## Pt4SiGe3 (Pmm2)
OFR2 results
calculated band gap: 0.00 eV

## Hf4AlC3 (P63/mmc, #194), using the Hf4InC3 cell parameters
LDA results
density of states within about 0.4 eV of the Fermi level: 0.234 states/eV per atom

## K2MoF6 (P-3m1, #164)
BLYP results
density of states within about 0.2 eV of the Fermi level: 0.873 states/eV per atom
spin polarisation near the Fermi level: 100 %
largest spin moment on one atom: 1.628 μB

## V12Sn2SiGe (Fm-3, #202), using the V12Mo2SiGe cell parameters
vdW-DF2 results
density of states within about 0.4 eV of the Fermi level: 1.286 states/eV per atom

## Mg3Hg2Se5 (I-4m2, #119), under biaxial strain of +1.5% in the (001) plane
LDA results
hole mass (harmonic mean over directions): 0.290 m_e

## PbPr2Sc2O7 (I4/mmm), at 6 GPa
PBEsol results
density of states within about 0.4 eV of the Fermi level: 0.985 states/eV per atom
spin polarisation near the Fermi level: 97.73 %
largest spin moment on one atom: 1.864 μB

## Ta2Ni3 (P4/nmm), +1% biaxial strain in the (001) plane
r2SCAN results
lattice constant a: 3.177 Å
lattice constant c: 13.51 Å
density: 13.11 g/cm³
mean distance to the nearest neighbour: 2.586 Å
shortest distance from Ni to its first shell of neighbours: 2.582 Å
longest distance from Ni to its first shell of neighbours: 2.609 Å

## La2AsN (Fd-3m, #227)
MACE-MPA-0+D3(BJ) (machine-learned potential) results
energy of formation: -1.41 eV per atom

## Zn5HgTe6 (P1, #1)
GLLB-SC results
remark: doubtful: the gap is so narrow that the bands may be inverted
hole mass (harmonic mean over directions): 0.314 m_e

## VReSe2Te2 (P-6m2, #187), using the MoReSe2Te2 cell parameters
r2SCAN results
density of states within about 0.2 eV of the Fermi level: 0.404 states/eV per atom
spin polarisation near the Fermi level: 17.97 %
largest spin moment on one atom: 1.070 μB

## BaScIn2O6 (R-3, #148)
PBEsol results
calculated band gap: 0.00 eV

## PtAl (R-3m, #166), using the PtCu cell parameters
OFR2 results
calculated band gap: 0.00 eV
expt.: unstrained PtAl (cubic chiral B20 (FeSi type), P213): band gap = 0 eV (metallic, no gap)

## SrMg2Hg2 (I4/mmm, #139), under biaxial strain of +0.8% in the (100) plane
PBEsol results
volume: 25.8 Å³ per atom

## Au4MnSe4 (I-42m, #121)
PBEsol+DMFT results
largest lasting moment of a d shell in the paramagnet: 4.092 μB
largest instantaneous moment of a d shell: 4.172 μB

## Zn2SnSiP4 (I-4, #82)
r2SCAN results
energy of formation: -0.33 eV per atom

## Mn3FePt4 (P2/m, #10)
PBEsol+DMFT results
largest lasting moment of a d shell in the paramagnet: 3.844 μB
largest instantaneous moment of a d shell: 3.964 μB

## Mo3Co3Pt2 (Pmm2, #25)
MN15-L results
net moment: 0.71 μB per atom

## ZnCdHg4S2Se4 (Cm, #8)
Stillinger-Weber (force field) results
volume: 26.1 Å³ per atom

## NaAu3TiTe4 (P-43m, #215)
MS2 results
energy of formation: -0.41 eV per atom

## Rb2NaFeBr6 (Fm-3m)
r2SCAN results
remark: not the ground state; doubtful
mean electron mass: 2.85 electron masses

## NaLiInSbS4 (P2/m)
HSE06 results
calculated band gap: 1.61 eV

## Sb6CrP2O16 (C2)
r2SCAN results
largest spin moment on one atom: 2.760 μB

## C7H8N4S (P21, #4), under 2 GPa pressure
r2SCAN+D3(BJ) results
hole mass (harmonic mean over directions): 2.201 m_e

## AgTlMnTe2 (F222, #22)
PBEsol results
volume: 26.7 Å³ per atom

## Mg2Ir3Ga (R-3m, #166), using the Mg2Co3Ga cell parameters
optB88-vdW+SOC results
calculated band gap: 0.00 eV

## AuYO2 (R-3m)
HSE06 results
calculated band gap: 3.60 eV

## In4Al2Sb3As3 (P-4m2, #115)
GAM results
remark: without LO-TO splitting
top optical phonon: 307 cm⁻¹

## Nb2Rh (Fmmm)
TM results
volume: 16.4 Å³ per atom

## CoCrS2Br2, sheet, uniaxial strain of -2% parallel to the shortest primitive vector
PBEsol results
electron affinity: 5.49 eV

## GaBN2 (P3m1), -1% biaxial strain in the (0001) plane
QSGW results
calculated band gap: 5.45 eV

## TaPd (P4/nmm), -1.5% biaxial strain in the (001) plane
PET-MAD-S 1.6 (machine-learned potential) results
volume: 16.1 Å³ per atom

## kawazulite (Bi2Te2Se), +0.75% [1-100] uniaxial strain
LDA results
energy relative to the unstrained cell: 0.305 meV/atom
uniaxial stress, positive in tension: 0.428 GPa